Relaxed structures from a DFT study of interstitial Ru in CaF2 (Fm-3m)

They can include metastable forms and reference structures, such as a clean host or a free molecule. Learned potentials proposed many of the starting structures, and made any amorphous part.

A periodic cell (Ca20F40Ru, charge +2, atomic moments summing to 2 μB), relaxed in r2SCAN:
61
Lattice="-2.7192 5.4383 8.1575 8.1575 5.4383 2.7192 -8.1575 5.4383 -2.7192" pbc="T T T"
F -6.786 6.786 -1.307
Ca -2.719 2.718 -0.003
Ca -5.406 5.422 -0.028
Ca -0.022 5.435 -0.007
Ca -2.72 8.156 -0.003
F -4.076 4.088 1.341
F -1.38 4.108 1.336
F -4.133 6.793 1.35
F -1.385 6.802 1.347
F 1.347 9.526 1.302
F 1.384 4.098 1.352
F 1.335 6.777 1.361
F 4.099 6.766 1.377
F -4.071 9.529 1.355
F -1.372 9.529 1.351
F -6.962 6.97 1.521
Ca -0.019 2.76 2.506
Ca -2.732 5.449 2.694
Ca 2.741 5.44 2.72
Ca 8.124 5.453 2.743
Ru -8.156 8.157 2.716
Ca -0.034 8.169 2.679
Ca -2.721 10.881 2.704
Ca -5.223 8.191 2.758
F -9.351 9.343 3.91
F 1.376 6.86 4.035
F -6.797 9.482 4.04
F 1.36 9.575 4.033
F -4.112 12.214 4.041
F -1.311 4.032 4.076
F 1.324 4.093 4.121
F -4.076 6.781 4.099
F -1.379 6.806 4.065
F 4.086 6.8 4.071
F 6.791 6.798 4.073
F -4.045 9.539 4.112
F -1.383 9.493 4.073
F -1.359 12.271 4.112
Ca 0.037 5.664 5.406
Ca 2.741 8.176 5.398
Ca -5.436 10.871 5.449
Ca -2.933 13.561 5.394
Ca -2.74 8.137 5.474
Ca -0.036 10.649 5.465
F -1.323 12.22 6.749
F -1.36 6.738 6.838
F -4.082 6.788 6.811
F 1.382 6.822 6.799
F -6.793 9.515 6.798
F -4.086 9.514 6.8
F -1.375 9.454 6.836
F 1.379 9.507 6.806
F 4.076 9.533 6.772
F -6.787 12.22 6.8
F -4.087 12.224 6.797
F 1.313 12.282 6.794
Ca 0.033 8.144 8.192
Ca 2.732 10.864 8.177
Ca 0.019 13.553 8.364
F 1.385 9.511 9.523
F 4.133 9.52 9.521

A periodic cell (Ca20F40Ru, charge -4), relaxed in r2SCAN with forces of up to 0.11 eV/Å left:
61
Lattice="-2.7192 5.4383 8.1575 8.1575 5.4383 2.7192 -8.1575 5.4383 -2.7192" pbc="T T T"
F -4.124 3.995 -1.367
F -6.89 6.881 -1.374
Ca -5.5 5.546 -0.045
Ca -0.036 5.58 0.037
Ca -2.597 8.143 -0.048
Ca -2.781 2.792 0.15
F -4.269 4.176 1.296
F -1.397 4.166 1.286
F -4.076 6.8 1.336
F -6.772 6.913 1.33
F 1.413 9.667 1.287
F 1.208 4.203 1.378
F 1.387 6.815 1.414
F 3.96 6.94 1.439
F -1.437 6.746 1.545
F -1.413 9.637 1.51
F -3.997 9.647 1.573
F 3.475 3.401 2.069
Ca -5.373 8.234 2.63
Ca -0.004 8.213 2.643
Ca -0.081 2.796 2.706
Ca 2.771 5.403 2.706
Ca -2.808 5.29 2.8
Ca -2.675 11.035 2.784
F 1.228 9.692 3.848
F -3.887 6.962 3.947
F -9.466 9.607 3.89
F -1.164 4.315 4.018
F 1.417 6.879 4.043
F 1.428 4.153 4.094
F 4.051 6.768 4.054
F 6.802 6.812 4.073
F -6.824 9.462 4.063
F -1.413 9.609 4.145
F -1.233 12.258 4.135
F -1.266 6.958 4.16
F -4.118 9.433 4.188
F -4.084 11.97 4.188
Ca 0.06 5.543 5.406
Ca 0.046 10.868 5.435
Ca -2.624 8.244 5.507
Ca -5.489 10.774 5.468
Ca -2.914 13.59 5.484
Ca 2.87 8.111 5.615
F 5.202 8.397 5.724
F 0.918 9.015 6.276
F -6.867 12 6.719
F -1.321 12.156 6.749
F 1.293 12.366 6.678
F 1.418 6.61 6.783
F -1.32 6.797 6.829
F -4.131 9.481 6.841
F -4.192 11.992 6.836
F -1.451 9.575 6.912
F -3.94 7.01 6.964
F -2.881 13.738 8.019
Ca -2.832 16.153 8.033
Ca -0.205 13.655 8.088
Ca 0.068 8.144 8.198
Ru 2.837 9.347 8.245
Ca 2.803 11.651 8.176

A periodic cell (Ca20F40Ru, charge -3, atomic moments summing to 1 μB), relaxed in r2SCAN with forces of up to 0.11 eV/Å left:
61
Lattice="-2.7192 5.4383 8.1575 8.1575 5.4383 2.7192 -8.1575 5.4383 -2.7192" pbc="T T T"
F -6.919 6.807 -1.387
Ca -5.489 5.51 -0.038
Ca -0.051 5.535 0
Ca -2.65 8.125 0
Ca -2.777 2.794 0.14
F -4.218 4.189 1.269
F -1.392 4.151 1.308
F 1.204 4.172 1.32
F -4.07 6.784 1.343
F -6.788 6.859 1.323
F 1.347 6.813 1.365
F 3.938 6.936 1.442
F 1.385 9.592 1.354
F -1.408 6.76 1.499
F -3.981 9.631 1.526
F -1.4 9.635 1.531
F 3.378 3.317 2.115
Ca -5.372 8.232 2.602
Ca -0.053 2.783 2.699
Ca 2.764 5.384 2.685
Ca -0.001 8.197 2.667
Ca -2.751 5.33 2.793
Ca -2.706 11.001 2.787
F -3.911 6.96 3.949
F -9.406 9.627 3.942
F 1.409 6.848 4.028
F -6.779 9.483 4.034
F 1.323 9.573 4
F 1.421 4.13 4.067
F -1.16 4.252 4.06
F 4.046 6.779 4.059
F 6.771 6.832 4.104
F -1.289 6.905 4.132
F -4.069 9.465 4.143
F -1.355 9.581 4.138
F -1.265 12.255 4.13
F -4.117 12.016 4.168
Ca 0.073 5.522 5.405
Ca -5.486 10.795 5.439
Ca 0.036 10.878 5.436
Ca 2.829 8.138 5.523
Ca -2.626 8.234 5.484
Ca -2.791 13.56 5.456
F 5.087 8.518 5.834
F 1.127 9.278 6.581
F -6.89 11.982 6.691
F 1.293 12.363 6.679
F 1.382 6.712 6.754
F -1.324 6.811 6.809
F -6.835 9.43 6.762
F -4.121 9.472 6.817
F -4.202 12.001 6.82
F -1.331 12.18 6.76
F -1.413 9.562 6.853
F -3.939 6.99 6.974
F -3.03 13.895 7.836
Ca -0.163 13.659 8.105
Ca -2.795 16.19 8.095
Ca 0.009 8.114 8.224
Ca 2.789 11.693 8.19
Ru 2.8 9.335 8.254

A periodic cell (Ca20F40Ru, charge -1, atomic moments summing to 1 μB), relaxed in r2SCAN with forces of up to 0.32 eV/Å left:
61
Lattice="-2.7192 5.4383 8.1575 8.1575 5.4383 2.7192 -8.1575 5.4383 -2.7192" pbc="T T T"
Ca -8.114 5.439 -2.663
F -4.081 4.044 -1.361
F -4.099 6.685 -1.325
F -6.792 6.789 -1.334
Ca -5.421 5.414 0.006
Ca 0.011 5.412 0.041
Ca -2.674 8.084 0.008
Ca -2.728 2.753 0.091
F -6.77 6.802 1.337
F 1.37 9.509 1.342
F -4.074 4.09 1.358
F -1.352 4.071 1.383
F 1.335 4.067 1.39
F -4.063 6.773 1.362
F -1.338 6.777 1.403
F 1.347 6.791 1.366
F -4.049 9.528 1.392
F 3.962 6.897 1.487
F -1.35 9.532 1.505
F 3.911 3.891 1.557
Ca 0.014 2.707 2.732
Ca -2.671 5.424 2.725
Ca 2.706 5.431 2.743
Ca -5.396 8.192 2.657
Ca 0.019 8.151 2.733
Ca -2.706 10.86 2.744
F -3.927 6.896 3.976
F -9.389 9.543 4.047
F 1.384 9.527 3.973
F -1.296 4.069 4.074
F 1.388 4.069 4.08
F -1.313 6.792 4.099
F 1.373 6.779 4.065
F 4.096 6.774 4.105
F 6.802 6.804 4.128
F -6.728 9.456 4.085
F -4.042 9.482 4.108
F -1.337 9.508 4.125
F -4.029 12.126 4.073
F -1.333 12.227 4.081
Ca 0.027 5.415 5.424
Ca -0.016 10.879 5.403
Ca 2.712 8.087 5.46
Ca -2.631 8.193 5.479
Ca -5.422 10.872 5.452
Ca -2.71 13.524 5.473
F 0.98 9.191 6.413
F 4.281 9.334 6.635
F 1.262 12.324 6.669
F 1.361 6.635 6.776
F -1.329 6.778 6.799
F -4.115 9.452 6.818
F -4.046 12.057 6.846
F -1.353 12.215 6.824
F -1.443 9.542 6.857
F -3.946 6.888 6.955
F -3.63 14.584 7.243
Ca -0.054 13.632 8.149
Ca 0.027 8.088 8.15
Ru 2.747 9.262 8.184
Ca 2.739 11.68 8.174

A periodic cell (Ca20F40Ru, charge -4), relaxed in DD-RSH-CAM:
61
Lattice="-2.7192 5.4383 8.1575 8.1575 5.4383 2.7192 -8.1575 5.4383 -2.7192" pbc="T T T"
F -6.957 6.874 -1.33
Ca -5.527 5.517 -0.036
Ca -2.784 2.774 0.134
Ca -0.061 5.555 0.053
Ca -2.552 8.196 0.077
F -1.409 4.147 1.243
F -4.254 4.15 1.232
F -4.091 6.814 1.267
F 1.424 9.638 1.294
F 1.208 4.177 1.412
F 1.396 6.8 1.378
F -6.757 6.888 1.352
F 3.986 6.906 1.429
F -3.974 9.596 1.526
F -1.42 6.732 1.613
F -1.357 9.632 1.6
F 3.628 3.51 1.877
Ca -5.379 8.237 2.631
Ca -0.14 2.787 2.704
Ca 2.771 5.405 2.71
Ca 0.025 8.178 2.663
Ca -2.865 5.24 2.781
Ca -2.68 11.038 2.8
F -1.107 4.417 3.912
F -3.851 7.024 3.926
F -9.447 9.569 3.867
F 1.226 9.655 3.891
F 1.429 6.852 3.995
F 1.466 4.128 4.09
F 4.041 6.743 4.071
F 6.768 6.8 4.062
F -6.828 9.462 4.063
F -4.149 9.464 4.148
F -1.437 9.686 4.212
F -1.21 12.279 4.15
F -1.188 7.066 4.251
F -4.009 11.976 4.276
Ca 0.07 5.534 5.394
Ca -2.623 8.292 5.496
Ca -5.503 10.794 5.466
Ca 0.055 10.875 5.453
Ca 2.886 8.12 5.611
Ca -2.96 13.583 5.556
F 5.246 8.369 5.682
F 0.92 9.036 6.374
F -7.076 11.931 6.565
F 1.511 6.594 6.666
F 1.304 12.379 6.712
F -6.812 9.391 6.76
F -4.127 9.507 6.791
F -1.343 12.137 6.766
F -1.306 6.762 6.855
F -3.916 7.067 6.944
F -1.476 9.555 6.95
F -4.314 11.985 6.963
F -2.895 13.74 8.012
Ca -2.832 16.164 8.048
Ca -0.192 13.653 8.08
Ca -0.04 8.114 8.193
Ca 2.857 11.678 8.16
Ru 2.713 9.38 8.258
